AuCrS2 (R3m): calculated and measured properties

Lattice constant a: calculated: DFT-PBE 3.54 Å | experiment: 3.482 Å (diffraction)
Lattice constant c: calculated: DFT-PBE 20.14 Å | experiment: 21.463 Å (diffraction)
Volume: calculated: DFT (r2SCAN) 18.11 Å³/atom; PW91 18.37 Å³/atom; DFT-PBE 18.22 Å³/atom; MACE-MPA-0 (machine-learned potential) 18.52 Å³/atom | experiment: 18.78 Å³/atom (diffraction)